Simulation summary

When Sr6LiMgIn4 (C2/m, no. 12) is calculated with HISS, the mean density of states in a window of roughly ±0.4 eV centred on EF is 0.591 states/eV per atom.
When unstrained TiO2 (brookite, Pbca) is measured, the band gap is 3.0 eV. We ran HSE06 hybrid DFT on brookite (titanium dioxide) ([001]–[100] shear strain: +3.6%) and found that its calculated minimum vertical band gap is 3.798 eV.
We ran HSE06 hybrid DFT on La3CuTiS7 (P63) and found that its mass density is 4.543 g cm⁻³, its mean nearest-neighbor separation is 2.410 Å, its a-axis lattice constant is 10.36 Å, its cell parameter along the c axis is 5.924 Å and its mean distance between the titanium site and the 4 closest atoms is 2.245 Å.
We ran PET-OMat-S (machine-learned potential) on NaLi2AcSb2 (P-3m1, no. 164) and found that its wavenumber of the lowest-lying optical phonon at the Brillouin zone centre (negative if imaginary) is 72.74 cm^-1.
We ran TASK on C12H6N2O2S2 (P21/c, no. 14) (external pressure of 6 GPa) and found that its me* is 1.69 m_0.
We ran DFT (PBEsol) on Ga4AlP2As3 (Imm2) (+1.2% biaxial strain in the (010) plane) and found that its calculated band gap is 0.88 eV.
We ran DFT (PBEsol) on PtNi2CuRu4 (P4mm, no. 99) (remark: without LO-TO splitting) and found that its top zone-centre optical mode is 261 cm^-1.
We ran DFT (PBEsol) on FeCuO3 (R-3, no. 148) and found that its wavenumber of the lowest-lying optical phonon at the Brillouin zone centre (negative if imaginary) is 135.4 cm^-1.
When titanium diselenide (P63mc, no. 186) (external pressure of 4 GPa) is calculated with r2SCAN+D3(BJ), the mean density of states in a window of roughly ±0.2 eV centred on EF is 0.289 states/eV per atom and the H − H(R-3m) is -63.64 meV/atom.
We ran DFT (PBEsol) on Ba2SnTiO6 (Fm-3m, no. 225) and found that its mean atomic volume is 13.3 A^3/atom.
We ran LDA (VWN) on TaS2 (Fmm2) and found that its mean density of states in a window of roughly ±0.2 eV centred on EF is 0.784 states/eV per atom and its ⟨vF⟩ is 2.616 10⁵ m/s.
As measured, unstrained InBr (Cmcm) has a smallest direct gap of 2.33 eV (2 K, polarised reflection). We ran AM05 on indium(I) bromide (Cmcm, no. 63) (-1.5% equibiaxial strain in (010)) and found that its calculated minimum vertical band gap is 1.148 eV.
When TaW2SiMo2 (I4/mmm, no. 139) is calculated with HSE06 hybrid DFT, the calculated band gap is 0.00 eV.
When MgHg3Se4 (C2/m, no. 12) is calculated with HSE06 hybrid DFT, the mass density is 7.913 g cm⁻³, the mean nearest-neighbor separation is 2.607 Å, the a-axis lattice constant is 13.91 Å, the b lattice parameter is 4.072 Å, the cell parameter along the c axis is 7.078 Å and the β angle of the conventional unit cell is 99.69 deg.
When SrCuO6I (P-31c, no. 163) is calculated with DFT (PBEsol), the mean atomic volume is 13.6 A^3/atom.
When Co2CuSn4 (C2/m, no. 12) is calculated with PET-OMat-S (machine-learned potential), the mean atomic volume is 20.9 A^3/atom.
When Pb4CGe3 (P3m1, no. 156) is calculated with SevenNet-l3i5 (machine-learned potential) (remark: doubtful: it relaxed to a cell whose proportions differ from the given one's by over 8%), the C44 is 5.45 GPa, the Hill-averaged Poisson ratio is 0.409, the polycrystalline P-wave velocity is 2.645 km s⁻¹, the aggregate shear-wave velocity VS is 1.036 km s⁻¹ and the Debye temperature ΘD from the average sound velocity is 114.2 K.
When BaZnGa2Cd (I-4m2, no. 119) is calculated with PET-MAD-S 1.6 (machine-learned potential), the mean atomic volume is 23.5 A^3/atom.
When CoCuAl (I4mm) is calculated with r2SCAN meta-GGA, the mean density of states in a window of roughly ±0.2 eV centred on EF is 0.432 states/eV per atom and the ⟨vF⟩ is 4.370 10⁵ m/s.
When CaRhO6Br (P312) (-2.4% biaxial strain in the (0001) plane) is calculated with HSE06 hybrid DFT, the calculated minimum vertical band gap is 2.988 eV, the energy difference ΔE with respect to the unstrained lattice is 17.68 meV/atom and the mean in-plane stress σ∥ (positive = tensile) is -9.397 GPa.
When CoCuO4 (I41md) is calculated with SCAN+rVV10 (remark: doubtful: it includes the strain energy of another functional's geometry), the formation energy per atom is -0.79 eV per atom.
When HfCuF6 (R-3m, no. 166) (using the HfAgF6 cell parameters) is calculated with r2SCAN meta-GGA, the total magnetic moment per atom is 0.12 Bohr magnetons per atom.
When Ta2Pd (I4/mcm, no. 140) is calculated with PET-OMat-S (machine-learned potential), the mean atomic volume is 17.5 A^3/atom.
We ran r2SCAN+D3(BJ) on CH4P2Te (P21212, no. 18) (external pressure of 0.5 GPa) and found that its mean atomic volume is 16.4 A^3/atom.